Calculated properties

P2 Te4 Zr5 [R-3m, No. 166] | r²SCAN+rVV10 | crystal density 6.60 g/cm3 | energy relative to competing phases 26 meV atom⁻¹ | cohesive energy 5.55 eV atom⁻¹ | electronic DOS g(E<sub>F</sub>) 0.27 per eV per atom
arsenolite (As4O6) [Fd-3m] | r²SCAN+rVV10 | cell volume per atom 16 Å3/atom [lab value: volume 16.98 Å³/atom (diffraction)]
As1 Sb3 Te6 [Cm, No. 8] | HSE06 | computed E<sub>g</sub>^dir 0.58 eV | computed band gap in the presence of spin-orbit coupling 0.22 eV
wolframite-type ScNbO<sub>4</sub> [P2/c, No. 13] | DD-RSH-CAM with spin-orbit coupling | computed difference between the lowest direct and fundamental band gaps (E<sub>dir</sub> − E<sub>g</sub>) in DD-RSH-CAM 0.04 eV
Cu1 Rh3 Zn4 (100) [I4/mmm, No. 139] | the study of adsorption in HSE06 (starting from r²SCAN's structures) | E<sub>ad</sub> of H using HSE06 -0.59 eV | ΔE<sub>ads</sub>(CH<sub>3</sub>) at the HSE06 level 0.97 eV | HSE06 adsorption energy difference E<sub>ads</sub>(H) − E<sub>ads</sub>(CH<sub>3</sub>) -1.57 eV
Mo1 Rh2 (103) [Pnma, No. 62] | r2SCAN | surface energy 2.7 J m⁻²
NbCoB3 [Cmcm] | r2SCAN | cell volume per atom 9 Å3/atom
delta-Ni<sub>2</sub>Si | r2SCAN | shear modulus of elasticity 72 GPa | Young's modulus E 194 GPa [lab value: Young's modulus 160.88 GPa]
La2 O6 Rh1 Zn1 [P2<sub>1</sub>/c, No. 14] | r2SCAN | cell volume per atom 12 Å3/atom [lab value: volume 12.50 Å³/atom (diffraction)]
Ba2CaTeO6 [Fm-3m] | the study of doping limits (r²SCAN, against HSE06's band edges) | CBM energy minus n-type Fermi-level pinning energy 1.40 eV | lowest Fermi level attainable by p-type doping, referenced to the VBM 0.80 eV
Sc6MgIr5 [Immm] | r2SCAN | E<sub>form</sub> -1.0 eV atom⁻¹
Li3LuO3 [R-3] | HSE06 | cell volume per atom 10 Å3/atom
ordered InSe<sub>0.5</sub>S<sub>0.5</sub> [P3m1, No. 156] | r²SCAN+rVV10 | crystal density 4.39 g/cm3 | energy relative to competing phases 158 meV atom⁻¹ | cohesive energy 3.28 eV atom⁻¹
CsTl4Bi2 [Cmmm] | r²SCAN+rVV10 | shear modulus of elasticity 7 GPa | Young's modulus E 19 GPa
Cu3 P1 Te4 [I-42m, No. 121] | r²SCAN+rVV10 | shear modulus of elasticity 26 GPa | Young's modulus E 68 GPa
BaGaBi2 [C2/c], (010) surface | r²SCAN+rVV10 | surface energy 0.4 J m⁻²
O8 Pb1 Sr6 [Fm-3m, No. 225] | HSE06 | computed energy band gap 3.0 eV
S3 Sb1 Sc4 [P6<sub>3</sub>/mmc, No. 194] | r2SCAN | {0001} Wulff area fraction 0.0 %
Au1 Cl4 Tl1 [C2/c, No. 15] | r²SCAN+rVV10 | magnetic moment 0.0 μB per atom
As3 Cd2 Ge2 P1 [C2, No. 5] | HSE06 | magnetic moment 0.0 μB per atom
Ir1 Zn1 Zr1 [Cmcm, No. 63] | PBEsol | E<sub>form</sub> -0.7 eV atom⁻¹
MgCrO4 [C2/m] | r2SCAN | surface oxygen vacancy formation energy 3.31 eV
Cu5 Sc1 [F-43m, No. 216] | r2SCAN | v<sub>F</sub> (rms) 3.72 10⁵ m/s | a-axis plasma frequency 4.09 eV | b-axis plasma frequency 4.09 eV | ω<sub>p</sub>,c 4.09 eV
Ir3 Si2 (122) [Pnma, No. 62] | r2SCAN (remark: perhaps lowered by a distortion) | surface energy 1.8 J m⁻²
Ca4 Co1 O6 [R-3c, No. 167] | r²SCAN+rVV10 | shear modulus of elasticity 67 GPa | Young's modulus E 171 GPa
Cu1 Hg1 In1 Te3 [Cm, No. 8] | r²SCAN+rVV10 | crystal density 6.70 g/cm3 | energy relative to competing phases 4 meV atom⁻¹ | cohesive energy 2.76 eV atom⁻¹ | electronic DOS g(E<sub>F</sub>) 0.00 per eV per atom
As1 Ge1 W1 (20-1) [C2/m, No. 12] | RPBE | hydrogen adsorption energy calculated with the RPBE functional -0.25 eV
double perovskite Ba<sub>2</sub>MnMoO<sub>6</sub> | HSE06 | computed E<sub>g</sub>^dir 2.48 eV | crystal density 6.34 g/cm3 | energy relative to competing phases -28 meV atom⁻¹
Ni2 Sn1 (11-20) [P6<sub>3</sub>/mmc, No. 194], sites: 1 | RPA, on RPBE's structures | adsorption energy ΔE<sub>ads</sub> of H at the random-phase approximation (RPA) level -0.65 eV | adsorption energy ΔE<sub>ads</sub> of S at the random-phase approximation (RPA) level -1.78 eV | E<sub>ads</sub>(H) − E<sub>ads</sub>(S) (RPA) 1.13 eV
CaPbTe2 [I41/amd], (100) surface | r²SCAN+rVV10 | surface energy 0.4 J m⁻²
Br24 Cs16 Hg7 I8 Pb1 (11-1) [Cm, No. 8] | r2SCAN (remark: perhaps lowered by a distortion) | surface energy 0.1 J m⁻²
Au1 Bi1 Pd2 (210) [Fm-3m, No. 225] | r²SCAN+rVV10 | surface energy 1.2 J m⁻²